{"formula": "AuPtRuV", "sg": "No. 47", "case": "-3% isotropic strain within the (100) plane", "xc": "SOGGA", "density of electronic states g(E) within roughly 0.2 eV on either side of the Fermi level [states/eV per atom]": 0.989, "Fermi-surface average of v_F [10⁵ m/s]": 2.782, "near-E_F spin polarization [%]": 49.54, "maximum local spin moment [μ_B]": 0.851, "energy relative to the unstrained structure [meV atom⁻¹]": 33.77, "mean in-plane normal stress in the tension-positive convention [GPa]": -13.29}
{"formula": "RhPt2Sn", "sg": "P4/mmm", "xc": "HSE", "density of electronic states g(E) within roughly 0.2 eV on either side of the Fermi level [states/eV per atom]": 0.497, "Fermi-surface average of v_F [10⁵ m/s]": 3.544, "shear modulus (VRH average) [GPa]": 94.46, "Hill Young's modulus E_H [GPa]": 249.5, "elastic stiffness c11 [GPa]": 341.0, "elastic stiffness c12 [GPa]": 181.5}
{"formula": "Li2SiO3", "sg": "Cc", "xc": "r²SCAN", "formation enthalpy [eV atom⁻¹]": -2.70, "experiment": "Li2SiO3 (Cmc21): formation enthalpy -1648 kJ/mol (powder, 298.15 K, hydrofluoric acid solution calorimetry)"}
{"formula": "Mg3HgS4", "sg": "P-43m", "xc": "PET-OMAD-S (machine-learned potential)", "K_0 [GPa]": 57}
{"formula": "Zr2GaSb3", "sg": "P-4m2", "case": "+1.2% shear strain between [100] and [001]", "xc": "r²SCAN", "remark": "without LO-TO splitting", "highest Γ-point phonon frequency [cm⁻¹]": 201}
{"formula": "AgF6RbZr", "sg": "No. 149", "xc": "DFT-LDA", "remark": "doubtful: it relaxed to a cell whose proportions differ from the given one's by over 8%; without LO-TO splitting", "highest Γ-point phonon frequency [cm⁻¹]": 583}
{"formula": "GaGeNb2Sb2", "sg": "No. 115", "xc": "mBEEF", "formation enthalpy [eV atom⁻¹]": -0.40}
{"formula": "Co3Si", "sg": "Pm-3m", "case": "-0.75% biaxial strain in the (111) plane", "xc": "TPSS", "density of electronic states g(E) within roughly 0.2 eV on either side of the Fermi level [states/eV per atom]": 1.386, "Fermi-surface average of v_F [10⁵ m/s]": 1.681, "near-E_F spin polarization [%]": -65.35, "maximum local spin moment [μ_B]": 1.040}
{"formula": "CrMo2S2Se4", "sg": "No. 156", "case": "-3% isotropic strain within the (0001) plane", "xc": "HSE", "remark": "not the ground state; doubtful", "calculated band-gap energy [eV]": 0.28}
{"formula": "HfMoP4Ta2", "sg": "No. 156", "xc": "DFT-LDA", "density of electronic states g(E) within roughly 0.2 eV on either side of the Fermi level [states/eV per atom]": 0.272}
{"formula": "Pd3Si2", "sg": "No. 166", "case": "+2.4% isotropic strain within the (0001) plane", "xc": "GGA-PBEsol", "density of electronic states g(E) within roughly 0.2 eV on either side of the Fermi level [states/eV per atom]": 0.503, "mean in-plane normal stress in the tension-positive convention [GPa]": 5.117}
{"formula": "CaF6Sn", "sg": "No. 149", "xc": "DFT-LDA", "calculated band-gap energy [eV]": 5.55}
{"formula": "CsI12Pb4Rb3", "sg": "No. 6", "xc": "MACE-MPA-0 (machine-learned potential)", "shear modulus (VRH average) [GPa]": 4.57, "Hill Young's modulus E_H [GPa]": 11.95, "highest Gamma-point phonon wavenumber of the calculated cell [cm⁻¹]": 128.0, "ΔE_mix vs. Pnma CsPbI3 and Pnma RbPbI3 [meV atom⁻¹]": -0.161, "ν (Hill average)": 0.308, "longitudinal wave velocity of the polycrystalline aggregate [km s⁻¹]": 1.843}
{"formula": "GaRuY", "sg": "No. 189", "case": "same cell size and shape as ScRuGa", "xc": "r2SCAN+SOC", "density of electronic states g(E) within roughly 0.2 eV on either side of the Fermi level [states/eV per atom]": 0.595}
{"formula": "CdZn7S4Se4", "sg": "P3m1", "xc": "r²SCAN", "remark": "without LO-TO splitting", "highest Γ-point phonon frequency [cm⁻¹]": 333}
{"formula": "Al6As2N3P", "sg": "No. 157", "xc": "HSE", "density of electronic states g(E) within roughly 0.4 eV on either side of the Fermi level [states/eV per atom]": 0.050}